When Sr2RuH6 (Fm-3m, #225) is calculated with DFT-HSE06, the atomic volume is 12.1 A^3/atom. In the lab, it shows a volume of 12.19 Å³/atom (diffraction).
We ran DFT-r2SCAN on a PtSeTe(010) slab (P21/m, #11) (9.8-Å-thick slab) and found that its vacuum work function is 5.03 eV.